DFT results

low cristobalite (SiO₂); DFT (r2SCAN); volume: 14.4 Å³ per atom [measured: volume = 14.11 Å³/atom (10 K, diffraction)]
SnSi₅C₂Ge₄ in Pm, -1% biaxial strain in the (001) plane; WC (remark: doubtful); density of states within about 0.4 eV of the Fermi level: 0.204 states/eV per atom
TiTa2NbRu4 in Cmmm, at 16 GPa; DFT (PBE); longest distance from Ru to its first shell of neighbours: 3.238 Å; change in volume: -5.720 %
GaCl₃, sheet, on the lattice of ScCl3; revPBE; electron affinity: 4.32 eV
Ge2SSe, sheet, +1% biaxial strain in its plane; WC; ionization potential: 4.70 eV
GaAgSe₂ in P3m1; DFT (PBEsol); volume: 24.9 Å³ per atom [measured: GaAgSe2 (I-42d): volume = 24.42 Å³/atom (diffraction)]
SnCu₂Tl₂S₄ in Ibam, -1.2% biaxial strain in the (100) plane; DFT (PBEsol); longest distance from S to its first shell of neighbours: 2.474 Å; strain normal to the (100) plane: 1.443 %
Sn₄SSe₃ in Pm, at 6 GPa; GW (G₀W₀@PBE) (remark: doubtful: the step to a band edge, which was taken from another method's bands, may not hold here); calculated band gap: 0.24 eV [measured: Sn4SSe3 (alloy, Pnma) at ambient pressure: band gap = 0.94 eV (300 K)]
Si3C in P-4m2; DFT (PBE); elastic Debye temperature: 730.8 K
GeSi₃O₈ in P3, -1% biaxial strain in the (0001) plane; DFT (r2SCAN); hole mass (harmonic mean over directions): 1.910 m_e; energy relative to the unstrained cell: 1.016 meV/atom; mean in-plane stress, positive in tension: -0.672 GPa
TiZrHfN₃ in P3m1; DFT (PBEsol); lattice constant a: 3.138 Å; lattice constant c: 7.636 Å; density: 9.173 g/cm³; mean distance to the nearest neighbour: 2.191 Å; shortest distance from Zr to its first shell of neighbours: 2.246 Å; longest distance from Zr to its first shell of neighbours: 2.282 Å
L12 TiNi3 in Pm-3m; revPBE (remark: doubtful); density of states within about 0.2 eV of the Fermi level: 0.241 states/eV per atom
B3 ZnO; DFT (PBEsol); calculated smallest direct gap: 0.579 eV [measured: band gap = 3.27 eV (zinc blende)]
BeBrCl in Ima2, +2% uniaxial strain along [001], other dimensions held; PBE+D3(BJ); calculated band gap: 5.76 eV
MgSrSe₂ in R3̄m; PBEsol+D3; formation energy: -1.75 eV per atom
PdAg2Cu3Sn2 in Pm; PET-MAD-S 1.6 (machine-learned potential); volume: 15.9 Å³ per atom
SiP, sheet; r²SCAN+D3(BJ); electron affinity: 3.85 eV
Nb₂Se₅ in I4/mmm; SevenNet-l3i5 (machine-learned potential); elastic constant C11: 52.97 GPa; elastic constant C12: 55.30 GPa; elastic constant C13: 31.55 GPa; elastic constant C33: 44.50 GPa; elastic constant C44: 5.89 GPa
MgMn6Sn6 in P6/mmm, spins ferromagnetic; DFT (PBEsol); net magnetic moment: 1.03 μB per atom
In₆PAs₂Sb₃ in Cm, -1% biaxial strain in the (100) plane; DFT (r2SCAN); volume: 25.9 Å³ per atom
Ti₂Zr₂HfN₅ in R3m, -0.75% biaxial strain in the (0001) plane; DFT (PBEsol); volume: 10.6 Å³ per atom
Au₂Na in Fd3̄m, -1.5% biaxial strain in the (001) plane; PET-MAD-S 1.6 (machine-learned potential) (remark: without LO-TO splitting); highest zone-center phonon frequency: 204 cm⁻¹
15R-ZnS in R3m; DFT (PBEsol); lattice constant a: 3.785 Å; lattice constant c: 46.45 Å; density: 4.210 g/cm³; mean distance to the nearest neighbour: 2.319 Å; shortest distance from S to its first shell of neighbours: 2.318 Å; longest distance from S to its first shell of neighbours: 2.324 Å [measured: a = 3.822, c = 46.79 Å (15R, hexagonal axes); ZnS (wurtzite 2H, P63mc): density = 4.09 g/cm³ (X-ray density)]
GeSiO₄ in Pc, +3% biaxial strain in the (001) plane, other dimensions held; CHGNet 0.3.0 (machine-learned potential); energy relative to the unstrained cell: 4.746 meV/atom; mean in-plane stress, positive in tension: 1.490 GPa
Mg₃SSeTe in P3m1; WC; calculated band gap: 1.40 eV
Ru₃TaTi₂Ge₃ in Amm2; DFT (PBE); formation energy: -0.53 eV per atom
WNbTe₄ in P6̄m2, +3% uniaxial strain along [1-100]; rev-vdW-DF2; density of states within about 0.2 eV of the Fermi level: 0.568 states/eV per atom; energy relative to the unstrained cell: 6.955 meV/atom; uniaxial stress, positive in tension: 2.938 GPa
NiKF₄ in C2/m; PBE+U; volume: 13.9 Å³ per atom
ScBO₃ in Pmmn; DFT (PBE); hole mass (harmonic mean over directions): 1.639 m_e
Ga3AlO6 in Cm, +3% biaxial strain in the (001) plane; DFT (PBEsol); lattice constant a: 12.51 Å; lattice constant b: 3.097 Å; lattice constant c: 5.693 Å; density: 5.164 g/cm³; mean distance to the nearest neighbour: 1.874 Å; shortest distance from O to its first shell of neighbours: 1.839 Å
Cu₂NiPt in R3m, +1% biaxial strain in the (10-10) plane; EAM (force field); energy relative to the unstrained cell: 1.476 meV/atom; mean in-plane stress, positive in tension: 1.902 GPa
AlIn₂P₃ in Cc; DFT (PBEsol); formation energy: -0.32 eV per atom